Computed values

Measurements on bulk GeBiSbTe4 (trigonal, R-3m) find a band gap of 0.2 eV. r2SCAN+rVV10 predicts that a sheet of GeBiSbTe4 (R3m) (2 layers) has a computed E_g (direct) of 0.732 eV.
DFT-r2SCAN predicts that a F substitutional on C in Nb2TaCN2 (P3m1) (1 in 4) (remark: doubtful) has a density of electronic states g(E) within roughly 0.4 eV on either side of the Fermi level of 0.184 states/eV per atom.
r2SCAN+rVV10 predicts that Mo2WO9 (Cmmm) has a cell volume per atom of 14.8 Å^3/atom.
DFT-r2SCAN gives the (110) surface of Zr2CO (P4/mmm) (6.9 Å film) a work function Φ of 2.55 eV.
DFT-PBE gives Al2W (Cmmm) a density of electronic states g(E) within roughly 0.2 eV on either side of the Fermi level of 0.573 states/eV per atom.
DFT-PBEsol gives AgIrTe4 (P21/c) a cell volume per atom of 24.4 Å^3/atom.
PBE+D3(BJ) predicts that I substituting for Te in ZrTe2 (P-3m1) (under +1% of biaxial strain in the (0001) plane, 25% I) has a density of electronic states g(E) within roughly 0.4 eV on either side of the Fermi level of 0.470 states/eV per atom.
DFT-r2SCAN gives GeHf5N8 (Pm) (remark: doubtful: it includes the strain energy of another functional's geometry) a formation enthalpy of -1.42 eV per atom.
DFT-PBE gives Ga substituting for Pb in PbSi2N4 (I-42d) (1 in 4) a computed largest E_g near the Fermi energy of 0.954 eV and a computed occupied-unoccupied gap of 0.000 eV.
r2SCAN+D3(BJ) gives the (11-20) face of Cd2AsCl (P3m1) (4.5 Å film) a CBM depth below vacuum of 3.61 eV.
Experimentally, SnSe (orthorhombic (GeS-type, Pnma)) has an electron affinity of 4.03 eV ((100) face, photoemission plus optical absorption). SCAN gives the (110) face of rock-salt SnSe (Fm-3m) (12.6 Å film) a CBM depth below vacuum of 3.84 eV.
HSE06@PBE predicts that the (010) face of Al2InPAs2 (Cm) (6.1 Å film) has a computed band gap of 1.04 eV.
When FeB (Pnma) is measured, the work function is 3.6 eV. revPBE predicts that the (001) face of FeB (Pnma) (4.0 Å film) has a work function Φ of 4.47 eV.
SCAN predicts that a Hg substitutional on Ga in Al2GaInN4 (Pm) (1 in 4) has a net spin magnetization integrated over the cell of 1 μB and a maximum local spin moment of 0.320 μB.
DFT-r2SCAN gives WNbSi4 (Cmmm) a density of electronic states g(E) within roughly 0.4 eV on either side of the Fermi level of 0.251 states/eV per atom.
rev-vdW-DF2 gives Zn2SSe (R3m) a computed band gap of 1.24 eV.
HSEsol predicts that NiKPS4 (P42/mnm) has a computed largest E_g near the Fermi energy of 2.907 eV and a computed occupied-unoccupied gap of 2.907 eV.
DFT-PBEsol gives a slab model of the (001) surface of Co2Fe (about 8 Å thick ({0001} on the underlying hexagonal axes), with Mn for the outermost Fe) a mean NN distance of 2.394 angstrom, a height difference Δz between the highest and lowest atoms of 6.603 angstrom and a substituent–host nearest-neighbor distance in the film of 2.498 angstrom.
DFT-PBEsol gives ordered In0.8Al0.2As (R3m) an elastic stiffness c44 of 24.82 GPa.
DFT-r2SCAN gives ordered Zr0.5Ti0.5N (R-3m) a density of electronic states g(E) within roughly 0.4 eV on either side of the Fermi level of 0.401 states/eV per atom.
In the lab, Ge (Fd-3m) shows a volume of 22.64 Å³/atom (298 K, diffraction). MACE-MPA-0 (machine-learned potential) predicts that 4H-Ge has a cell volume per atom of 23.5 Å^3/atom.
DFT (LDA) predicts that a freestanding sheet of ordered Zr0.5Ti0.5S3 (Pm) (1 layer) (remark: doubtful: it includes the strain energy of another functional's geometry) has a formation enthalpy of -1.26 eV per atom.
DFT-PBEsol gives a neutral F vacancy in HfCs2F6 (P-3) (27-atom cell, from the pure elements) an E_f of 6.57 eV.
HSE06@PBE predicts that a neutral Ge-on-Si antisite in ordered Ge0.5Si0.5O2 (Pc) (24-atom cell) has a computed largest E_g near the Fermi energy of 6.303 eV and a computed occupied-unoccupied gap of 6.303 eV.
WC gives a freestanding sheet of GeS a CBM depth below vacuum of 3.44 eV.
Experimentally, bulk Si3N4 (amorphous) has a band gap of 5.0 eV (approximate value). DFT (LDA) predicts that the (0001) surface of beta-Si3N4 (P63/m) (7.2 Å film) has a computed band gap of 1.82 eV.
DFT-r2SCAN gives the (001) surface of BiSeCl (Pnma) (11.7 Å film) (remark: doubtful: it includes the strain energy of another functional's geometry) an E_surf of 0.10 J/m^2.
DFT-PBEsol predicts that the (001) face of stranskiite (Zn2CuAs2O8) (12.6 Å film) has an ionization potential (IP) of 7.16 eV.
SevenNet-l3i5 (machine-learned potential) predicts that chalcopyrite GaP0.5As0.5 (I-42d) has an elastic stiffness c44 of 44.53 GPa, a VRH Poisson's ratio of 0.279, a Vickers hardness (empirical model) of 5.232 GPa, a longitudinal wave velocity of the polycrystalline aggregate of 4.958 km s⁻¹, a polycrystalline transverse sound velocity of 2.744 km s⁻¹ and a Debye temperature from elastic constants of 324.2 K.
In experiments on GaPt3 (P4/mbm), the volume is 14.76 Å³/atom (diffraction). MACE-MPA-0 (machine-learned potential) predicts that L12 GaPt3 has a cell volume per atom of 15.3 Å^3/atom.
rev-vdW-DF2 predicts that the (100) face of ordered Sn0.5Si0.5O2 (Pmn21) (9.0 Å film) has a CBM depth below vacuum of 6.30 eV.
HSE06@PBE gives a freestanding sheet of ordered W0.5Mo0.5O3 (Pm) (1 layer) (remark: doubtful) a CBM depth below vacuum of 7.18 eV.